Calculated properties

| Crystal | Symmetry | System | Functional | Remark | Result | measured |
|---|---|---|---|---|---|---|
| DyPtBi | F-43m, no. 216 | - | PBE | not the ground state | ρ 12.08 g cm⁻³; average nearest-neighbor distance 2.935 Å; lattice parameter a 6.779 Å; avg. NN distance at the Dy site (4 neighbors) 2.935 Å | a = 6.644 Å (single crystal) |
| Cu₂Sb₂Se₅ | - | 2D form, biaxial strain ε∥ = -2% | PBE | - | average nearest-neighbor distance 2.674 Å; geometric thickness (center to center of the outermost atoms) 12.86 Å; shortest bond length from Cu to its first coordination sphere 2.595 Å; distance from Cu to its farthest first-shell neighbor 2.634 Å | - |
| Cu₂ZnTiS₄ | I-4, no. 82 | - | PBEsol | - | cell volume per atom 18 Å³ per atom | - |
| K2TaVO6 | Fm-3m | - | PBE+U | doubtful | harmonic average of the effective mass of holes over crystal directions 1.417 m₀ | - |
| KVO₂ | P4/mmm, no. 123 | - | PBEsol | - | cell volume per atom 12 Å³ per atom | - |
| KCdFeF₆ | Imma, no. 74 | - | PBE+U | - | lattice parameter a 7.493 Å; b 7.736 Å; unit-cell edge length c 10.62 Å | - |
| ScFeSi | Pnma, no. 62 | - | PBE | - | lattice parameter a 6.544 Å; b 4.054 Å; unit-cell edge length c 6.650 Å | - |
| HfTaN2 | P-6m2 | +1% uniaxial strain along [0001] | PBEsol | - | average lateral strain -0.219 % | - |
| B₂CS | R3m, no. 160 | - | PBE0@PBE | - | theoretical energy band gap 2.5 eV | - |
| W₄SSe₇ | Pm, no. 6 | - | GFN1-xTB (tight binding) | - | cell volume per atom 19 Å³ per atom | - |
| WTeO₆ | P2₁/c, no. 14 | - | r2SCAN | doubtful: it includes the strain energy of another functional's geometry | E_form -1.6 eV/atom | - |
| Si₅CGe₄ | R3m, no. 160 | +3% strain applied along the [1-100] axis | r2SCAN | - | near-Fermi-level density of states (DOS, window half-width ≈ 0.2 eV) 0.043 states/eV per atom; E_strain 7.059 meV atom⁻¹; σ (uniaxial, tension positive) 3.773 GPa | - |
| Hf3ZrO8 | P-4m2 | +2% biaxial strain in the (100) plane | PBEsol | - | unit-cell edge length c 10.51 Å; ρ 9.315 g cm⁻³; average nearest-neighbor distance 2.059 Å; shortest bond length from Hf to its first coordination sphere 2.046 Å; distance from Hf to its farthest first-shell neighbor 2.080 Å; strain perpendicular to the (100) plane -1.523 % | - |
| TiTaRuCo₅ | Pmm2, no. 25 | - | r2SCAN | - | lattice parameter a 3.623 Å; b 3.629 Å; unit-cell edge length c 7.252 Å; ρ 10.88 g cm⁻³; average nearest-neighbor distance 2.530 Å; shortest bond length from Ti to its first coordination sphere 2.506 Å | - |
| zincblende magnesium selenide | - | - | PBE | - | ρ 3.180 g cm⁻³; average nearest-neighbor distance 2.597 Å; lattice parameter a 5.997 Å; avg. NN distance at the Mg site (4 neighbors) 2.597 Å | MgSe (phase not stated): density 4.21 g/cm³ |
| IrPtGeSi | Pm, no. 6 | +3.6% biaxial strain parallel to (001) | PBE | - | cell volume per atom 16 Å³ per atom | - |
| Zr4Co7Ge6 | Im-3m | -0.5% uniaxial strain along [110] | PBE | - | cell volume per atom 14 Å³ per atom | - |
| LaGa₂ | P6/mmm, no. 191 | in the LaCu₂ lattice | PBEsol | without LO-TO splitting | highest Γ-point phonon frequency 258 cm^-1 | - |
| half-Heusler titanium cobalt antimonide | - | -2% biaxial strain parallel to (111) | PBEsol | - | cell volume per atom 16 Å³ per atom | - |
| PdNi₃SiGe₃ | Pm, no. 6 | - | MACE-MPA-0 (machine-learned potential) | without LO-TO splitting | highest Γ-point phonon frequency 342 cm^-1 | - |
| clausthalite (lead monoselenide) | - | external pressure of 1 GPa | GFN1-xTB (tight binding) | - | cell volume per atom 26 Å³ per atom | PbSe (Fm-3m) at ambient pressure: volume 28.45 Å³/atom (120 K, diffraction) |
| SrPbZr2O6 | Pmm2 | - | PBE | doubtful | harmonic average of the effective mass of holes over crystal directions 1.914 m₀ | - |
| β-manganese(IV) oxide | P4₂/mnm, no. 136 | external pressure of 5 GPa | PBE | doubtful | near-Fermi-level density of states (DOS, window half-width ≈ 0.2 eV) 0.094 states/eV per atom; spin polarization around the Fermi energy 63.32 % | - |
| LiCu₃In₂ | P-3m1, no. 164 | - | PW91 | doubtful: it includes the strain energy of another functional's geometry | E_form 0.1 eV/atom | - |
| Rb2WBr6 | Fm-3m | - | r2SCAN | - | Poisson's ratio (Voigt–Reuss–Hill average) 0.287; aggregate compressional wave velocity VP 2.303 km s⁻¹; transverse wave speed cT in a polycrystalline solid 1.260 km s⁻¹; θD from elastic constants 131.5 K | - |
| Hf2TiNiSi8 | Pm | +3% biaxial strain in the (001) plane | PBEsol | - | distance from Ni to its farthest first-shell neighbor 2.441 Å; strain perpendicular to the (001) plane -2.981 % | - |
| SiGe | Pmm2, no. 25 | +3% biaxial strain parallel to (001) | r2SCAN | - | direction-averaged in-plane stress σip (positive for tension) 4.391 GPa | - |
| HfZrSe₄ | Cmmm, no. 65 | - | WC | doubtful: it includes the strain energy of another functional's geometry | energy per atom referenced to the P-4m2 structure -110.1 meV atom⁻¹ | - |
| CsBa₂PBr₂ | P-6m2, no. 187 | - | LDA | - | cell volume per atom 37 Å³ per atom | - |
| PbTi₂SnSe₆ | P4/mmm, no. 123 | - | PBEsol | - | ρ 6.233 g cm⁻³; average nearest-neighbor distance 2.660 Å; lattice parameter a 4.901 Å; unit-cell edge length c 9.930 Å; avg. NN distance at the Se site (2 neighbors) 2.461 Å | - |
| HfTi₂C₃ | I4/mmm, no. 139 | - | PBEsol | - | near-Fermi-level density of states (DOS, window half-width ≈ 0.2 eV) 0.145 states/eV per atom | - |
| SrMgVO₄ | I4mm, no. 107 | external pressure of 15 GPa | PBE | - | total magnetic moment per atom 0.1 Bohr magnetons per atom | - |